{"compound": "chalcopyrite CuGaSe₂(110) surface", "space_group": "I4̄2d, #122", "system": "4.0 Å thick layer", "measured": "CuGaSe2 (I-42d): electron affinity 4 eV", "method": "DFT-PBE", "electron affinity [eV]": 3.7}
{"compound": "Heusler LiNi₂Sn(110) surface", "system": "4.2 Å thick layer", "method": "DFT (LDA)", "work function [eV]": 4.1}
{"compound": "ZrNi4Zn", "space_group": "F-43m", "system": "neutral Zn-on-Ni antisite, 24-atom cell, from the pure elements", "method": "DFT-PBEsol", "formation energy [eV]": 0.4}
{"compound": "tetragonal InTe", "space_group": "I4/mcm", "system": "(100) surface, 12.9 Å film", "method": "DFT-PBE", "electron affinity [eV]": 4.6}
{"compound": "ZnGeN₂(010) surface", "space_group": "P2₁/c, #14", "system": "9.6 Å thick layer", "method": "DFT-PBEsol", "ionization potential [eV]": 5.9}
{"compound": "ordered Al₀.₇₅In₀.₂₅N", "space_group": "Pm3̄m, #221", "method": "DFT (r2SCAN)", "energy of mixing from AlN and InN in the Fm-3m structure [meV/atom]": 289.3}
{"compound": "TaMo₃S₈", "space_group": "P6̄m2, #187", "system": "neutral molybdenum-site vacancy (site 1 of 2), calculated in a cell of 36 atoms", "method": "PBE+D3(BJ)", "mean outward shift of the defect site's first shell of neighbours [Å]": 0.063, "largest shift of a host atom [Å]": 0.109}
{"compound": "ZnAl₂O₄ spinel", "space_group": "Fd3̄m, #227", "system": "aluminum-site tin, sublattice concentration 1/8", "method": "DFT (r2SCAN)", "remark": "doubtful", "substitution energy [eV]": 7.2}
{"compound": "HfCo", "system": "(110) film, about 9 Å thick", "method": "DFT-PBEsol", "work function [eV]": 4.0}
{"compound": "AlPN₂", "space_group": "C2/m, #12", "system": "ultrathin sheet, number of layers: 2", "method": "rev-vdW-DF2", "ionization potential [eV]": 6.0}
{"compound": "Mg₂CdZn₃Se₆", "space_group": "P31m, #157", "method": "PBE+D3(BJ)+U", "volume [Å³ per atom]": 24}
{"compound": "TiSnO₄(010) surface", "space_group": "Cmmm, #65", "system": "6.7 Å thick layer", "method": "DFT-PBE", "electron affinity [eV]": 5.1}
{"compound": "Pt2Si", "space_group": "I4/mmm", "system": "(100) surface, 9.8 Å film", "measured": "Pt2Si (I4/mmm): work function 5.17 eV (photoemission in ultrahigh vacuum)", "method": "DFT-PBEsol", "work function [eV]": 5.3}
{"compound": "ordered W₀.₅Mo₀.₅O₂", "space_group": "Cm, #8", "system": "ultrathin sheet, number of layers: 3", "method": "PET-MAD-S 1.6+D3(BJ) (machine-learned potential)", "cleavage energy [J/m²]": 0.5}
{"compound": "GeBi₂Se₂Te₂", "space_group": "R3m, #160", "system": "ultrathin sheet, number of layers: 2", "method": "DFT (LDA)", "cleavage energy [J/m²]": 0.3}
{"compound": "Ge₂SiC₃", "space_group": "Cm, #8", "method": "DFT (LDA)", "remark": "doubtful: the gap is so narrow that the bands may be crossed or inverted", "computed band gap [eV]": 0.1}
{"compound": "Al₂B₃P₅(010) surface", "space_group": "Cm, #8", "system": "3.4 Å thick layer", "method": "DFT-PBEsol", "surface energy [J/m²]": 0.9}
{"compound": "HfSnS₂Se₂", "space_group": "P2/m, #10", "system": "ultrathin sheet, 1 monolayer", "method": "r2SCAN+D3(BJ)", "formation energy [eV per atom]": -1.0}
{"compound": "AgCuSn", "system": "slab model of the (001) surface, thickness ~13 Å, Pd replacing the outermost Sn atoms", "method": "DFT-PBE", "remark": "doubtful", "density of states within about 0.2 eV of the Fermi level [states/eV per atom]": 0.275}
{"compound": "wurtzite AlN", "system": "neutral interstitial nitrogen, calculated in a cell of 48 atoms", "method": "DFT-PBEsol", "net spin moment of the cell [μB]": 1, "largest spin moment on one atom [μB]": 0.259}
{"compound": "ordered Zr₀.₅Ti₀.₅Si₂(010) surface", "space_group": "Pmmn, #59", "system": "3.6 Å thick layer", "method": "DFT-PBEsol", "remark": "doubtful: it includes the strain energy of another functional's geometry", "surface energy [J/m²]": 1.9}
{"compound": "SnS₂", "space_group": "Fd3̄m, #227", "measured": "SnS2 (P-3m1): formation enthalpy -167 kJ/mol (298 K)", "method": "DFT-PBE", "remark": "doubtful: it includes the strain energy of another functional's geometry", "formation energy [eV per atom]": -0.3}
{"compound": "In₃N₂As(100) surface", "space_group": "Imm2, #44", "system": "3.7 Å thick layer", "method": "PET-OMAD-S (machine-learned potential)", "surface energy [J/m²]": 0.7}
{"compound": "Pt3Au", "space_group": "C2/c", "system": "(001) surface, 6.9 Å film", "method": "PET-OMAD-S (machine-learned potential)", "surface energy [J/m²]": 1.5}